Computed values

Formula; Space group; System; Functional; Result; experiment
WC-type ZrS; P-6m2; -; r²SCAN; average volume per atom 17.9 Å3/atom; ZrS (P4/nmm): volume = 19.88 Å³/atom (diffraction)
orthorhombic S2Si; -; -; rev-vdW-DF2; computed E_gap 2.52 eV; -
Ca3Zn; Pm-3m, No. 221; at the lattice parameters of Ca3Mg; HISS; computed E_gap 0.00 eV; -
AlMoTiZn; Pmmm, No. 47; -; r²SCAN; resistivity ρ at 300 K 18.8 μΩ·cm; -